Simulation summary

- skippenite (Bi2Se2Te) in R-3m, +2.4% uniaxial strain along [0001]: HSE06+D3 computed bandgap 1.49 eV [expt.: unstrained Bi2Se2Te (alloy, R-3m): band gap 0.25 eV (ARPES at 10-80 K)]
- Ga5InP4Sb2 in Pmm2: DFT (r2SCAN) (remark: doubtful) conduction-band effective mass 0.09 m_0
- K2SrPbGe2O7 in P3: MN12-SX computed bandgap 4.53 eV
- GeH3Cl in Cmc2_1, at the lattice parameters of SiH3Cl: HSE06+D3 (remark: doubtful) orientationally averaged effective hole mass (harmonic average) 1.583 m_0
- Sn3SeTe2 in I4/mmm, uniaxial strain ε = +0.5% along [001]: PET-MAD-S 1.6 (machine-learned potential) volume 31.0 Å3/atom
- HfSnVS6 in P312: sX-LDA net spin moment 0.20 μ_B/atom
- Cd8Pb in I4/mmm: SevenNet-l3i5 (machine-learned potential) (remark: without LO-TO splitting) maximum zone-center phonon frequency (no LO-TO splitting) 94 cm^-1
- Fe3RhSi4 in R3: PET-OMat-S (machine-learned potential) frequency of the lowest Γ-point optical mode (negative values denote imaginary frequencies) 174.6 cm^-1
- Fe8Co4SnGe3 in P-43m: SevenNet-l3i5 (machine-learned potential) formation enthalpy -0.13 eV/atom
- Zr2I5Br in Amm2: r2SCAN+D3(BJ) volume 37.7 Å3/atom
- LiLuNiSn in F-43m: DFT-LDA conduction-band effective mass 0.72 m_0
- Ra2SrAl2As4 in C2/m, at the lattice parameters of Ba2SrAl2As4: hybrid DFT (HSE06) computed direct band gap 0.707 eV